First-principles data

Formula  Symmetry  System  Method  Result  expt.
LuMgNO  P4/mmm  +1% biaxial strain in the (110) plane  TASK  theoretical lowest direct band-gap energy E_dir 1.841 eV  -
BeZn3Se3Te  R3m  -  vdW-DF3-opt2  theoretical lowest direct band-gap energy E_dir 0.677 eV  -
ordered Hg0.25Mg0.75S0.5Te0.5  P3m1  -  HSEsol  theoretical lowest direct band-gap energy E_dir 1.282 eV; mh* (harmonic average over directions) 0.285 mₑ  -
Ba5Sb2OSe  P4/mmm  -  HSE06  theoretical lowest direct band-gap energy E_dir 1.153 eV  -
ordered Hg0.25Cd0.75S0.75Se0.25  R3m  -  B3LYP  theoretical lowest direct band-gap energy E_dir 1.308 eV; GH 18.37 GPa; Young's modulus (Voigt–Reuss–Hill average) 49.14 GPa; C11 80.41 GPa; C12 37.92 GPa; C13 32.72 GPa  -
Ga3P2As  Imm2  -  HSE06  theoretical lowest direct band-gap energy E_dir 2.384 eV  -
TiSiO4  I-4m2  -  AM05  theoretical lowest direct band-gap energy E_dir 2.366 eV  -
2H-SnS2  -  -1% uniaxial strain along [1-100]  DD-PBE0  theoretical lowest direct band-gap energy E_dir 2.720 eV  unstrained SnS2 (CdI2 type, P-3m1): smallest direct gap = 2.88 eV (single crystal, forbidden direct transitions, optical absorption)
ordered In0.6Al0.4P0.2As0.8  R3m  -  HSE06  theoretical lowest direct band-gap energy E_dir 1.223 eV; mh* (harmonic average over directions) 0.178 mₑ  -
Ga6Se5S  P3m1  at 6 GPa  HSE06+D3(BJ)  theoretical lowest direct band-gap energy E_dir 2.046 eV  -
CdInAsS  R3m  -  HSE06  theoretical lowest direct band-gap energy E_dir 0.882 eV  -
InAl2N3  P3m1  -2% uniaxial strain along [0001]  DD-PBE0  theoretical lowest direct band-gap energy E_dir 2.643 eV  -
La2O2Se  I4/mmm  -  DD-RSH-CAM  theoretical lowest direct band-gap energy E_dir 3.954 eV  -
AuLiCuPSe4  I-4  -  PBEsol  theoretical lowest direct band-gap energy E_dir 0.345 eV  -
MgCN2  R-3m  -3% uniaxial strain along [11-20], other dimensions held  LDA  theoretical lowest direct band-gap energy E_dir 4.425 eV  -
CsRbCaF4  I4mm  -  HSE06  theoretical lowest direct band-gap energy E_dir 8.172 eV  -
CsNaPH  P3m1  at 3 GPa  DD-r2SCANH  theoretical lowest direct band-gap energy E_dir 3.283 eV  -
YScIn2N4  R-3m  at 5 GPa  GW (G0W0@r2SCAN)  theoretical lowest direct band-gap energy E_dir 3.106 eV  -
Mg2CdHgZn2Te6  P2  -2.4% biaxial strain in the (001) plane  PBEsol  theoretical lowest direct band-gap energy E_dir 0.468 eV  -
NaGaS2  P-3m1  -  HSE06  theoretical lowest direct band-gap energy E_dir 2.981 eV; mh* (harmonic average over directions) 0.550 mₑ  -
ordered InP0.4As0.6  Cm  at 3 GPa  PBEsol  theoretical lowest direct band-gap energy E_dir 0.193 eV  InP0.4As0.6 (alloy, F-43m): band gap = 0.79 eV (film, 77 K, photoluminescence)
CdGa2SiO6  P-3m1  -  r2SCAN  theoretical lowest direct band-gap energy E_dir 1.073 eV  -
ordered Cs0.5Rb0.5ZnP  P-3m1  -  HSE06  theoretical lowest direct band-gap energy E_dir 1.419 eV  -
rocksalt BaO  -  at 4 GPa  LDA  theoretical lowest direct band-gap energy E_dir 1.497 eV  BaO (NaCl type, Fm-3m) at ambient pressure: smallest direct gap = 3.98 eV (single crystal, 2 K, direct gap at X point)
Cs3Tl2InO6  C2/m  -  DSH  theoretical lowest direct band-gap energy E_dir 3.466 eV  -
MgC2  C2/m  -  HSEsol  theoretical lowest direct band-gap energy E_dir 4.788 eV  -
Mg2GeO4  Imma  at 8 GPa  HSE06  theoretical lowest direct band-gap energy E_dir 5.137 eV  Mg2GeO4 (spinel, Fd-3m): optical gap = 5.1 eV (film, spectroscopic ellipsometry)
hexagonal-diamond Ge  -  -3% uniaxial strain along [1-100]  B3LYP  theoretical lowest direct band-gap energy E_dir 0.810 eV  -
WMo2Se2Te4  P3m1  +1% biaxial strain in the (0001) plane  HISS  theoretical lowest direct band-gap energy E_dir 0.715 eV  -
TiSiC2  P-4m2  -1% uniaxial strain along [110]  HSEsol  theoretical lowest direct band-gap energy E_dir 1.527 eV  -
CdHg3ZnS5  R3m  at 0.5 GPa  GW (G0W0@r2SCAN)  theoretical lowest direct band-gap energy E_dir 0.741 eV  -
trigonal Se  -  +3.38% shear strain between [0001] and [1-100]  r2SCAN-L  theoretical lowest direct band-gap energy E_dir 1.133 eV  unstrained Se (P3221): smallest direct gap = 1.95 eV (at an unstated temperature)